First-principles data

At the PBEsol level, Ca3Mg (P6_3/mmc) shows a K_0 of 21 GPa.
At the r2SCAN level, PdPtH6 (R-3) (-0.8% biaxial strain parallel to (10-10)) shows an electronic density of states near the Fermi level (within about 0.2 eV) of 0.125 states/eV per atom, a strain energy per atom of 0.260 meV/atom and an average in-plane stress (σ_xx + σ_yy)/2 (tensile > 0) of -0.605 GPa.
According to HSE06, ordered Pb2SnSTe0.5Se1.5 (C2) has a cell volume per atom of 28.9 Å3/atom.
At the r2SCAN level, YRhNi (Imma) shows an electron-phonon mass enhancement parameter λ of 0.411 and an electron MFP at 300 K of 4.405 nm.
At the r2SCAN+D4 level, B2S2O9 (C2) shows an enthalpy of formation of -1.82 eV atom⁻¹.
According to PBEsol, Fe2Ni (Cmmm) has a mass density of 8.681 g/cm³, an average nearest-neighbor distance ⟨d_NN⟩ of 2.445 angstrom, an a of 3.410 angstrom, a b-axis length of 10.74 angstrom, a unit-cell parameter c of 3.561 angstrom and an average Ni-site bond length (8 nearest neighbors) of 2.465 angstrom.
According to r2SCAN, RbBe2F5 (C2) has a cell volume per atom of 14.0 Å3/atom. Experimentally, RbBe2F5 (P1) has a volume of 14.31 Å³/atom (diffraction).
At the r2SCAN+D3(BJ)-ATM level, CsRb2TlCl4 (I4/mmm) shows an enthalpy of formation of -2.01 eV atom⁻¹.
At the rev-vdW-DF2 level, MoCu2Au2 (P-3m1) shows a cell volume per atom of 15.2 Å3/atom.
At the r2SCAN level, TaV2CN2 (Cm) shows an average V-site bond length (6 nearest neighbors) of 2.121 angstrom.
According to vdW-DF-cx, CoNiAgIr (Pmm2) has an electronic density of states near the Fermi level (within about 0.2 eV) of 1.426 states/eV per atom, an average Fermi velocity of 1.979 10⁵ m/s, a near-E_F spin polarization of -43.19 % and a max. atomic spin moment m_s of 1.625 Bohr magnetons.
According to LDA, ordered BeSe0.5Te0.5 (I-42d) has an elastic constant C13 of 49.63 GPa, an elastic constant C33 of 120.8 GPa, an elastic constant C44 of 61.54 GPa, a ν_H of 0.225, a polycrystalline longitudinal sound velocity of 5.300 km s⁻¹ and a speed of sound (shear waves, polycrystal) of 3.158 km s⁻¹.
At the PBEsol level, BaMgSe2O6 (R-3) shows an electron effective mass m* of 1.89 m_e.
At the HSE06 level, TaZrVN3 (P-6) (remark: doubtful: it includes the strain energy of another functional's geometry) shows an enthalpy of formation of -1.19 eV atom⁻¹.
According to PBEsol, Sc3Te2Se (P-3m1) (-4.5% [0001] uniaxial strain) has an electronic density of states near the Fermi level (within about 0.2 eV) of 0.678 states/eV per atom, a strain energy per atom of 7.751 meV/atom and a σ (uniaxial, tension positive) of -2.467 GPa.
At the r2SCAN+D4 level, Ag2Tl (Cm) (lattice parameters set to Ag2Al values) shows an electronic density of states near the Fermi level (within about 0.2 eV) of 0.251 states/eV per atom.
At the PBEsol level, GaTaO4 (F-43m) (remark: doubtful) shows a hole effective mass (harmonic mean over directions) of 3.515 m_e.
According to LDA, NaScAg2Cl6 (R3) (+1.5% biaxial strain in the (0001) plane, other dimensions held) has a strain energy per atom of 2.896 meV/atom and an average in-plane stress (σ_xx + σ_yy)/2 (tensile > 0) of 1.356 GPa.
At the TPSS level, Ir (I4/mmm) shows a cell volume per atom of 14.8 Å3/atom. As measured, Ir (Fm-3m) has a volume of 14.15 Å³/atom (diffraction).
According to r2SCAN+SOC, Hf2Zr4Ga3N3 (P1) has an electronic density of states near the Fermi level (within about 0.4 eV) of 0.354 states/eV per atom and a Hf2GaN–Zr2GaN mixing energy (R3m endmembers as reference) of -0.747 meV/atom.
According to HSE06, VMo (Cmmm) (lattice parameters set to VAl values) has a computed electronic band gap of 0.00 eV.
At the HSE06 level, Sn2SiC (P3m1) shows a cell volume per atom of 21.2 Å3/atom.
At the LDA level, Sr3Ca3SnS8 (R-3m) shows an electron effective mass m* of 0.33 m_e.
At the r2SCAN level, inverse perovskite La3InO (+0.75% [110] uniaxial strain) shows a lowest optical-branch frequency at the BZ center (negative for an imaginary mode) of 83.93 cm⁻¹.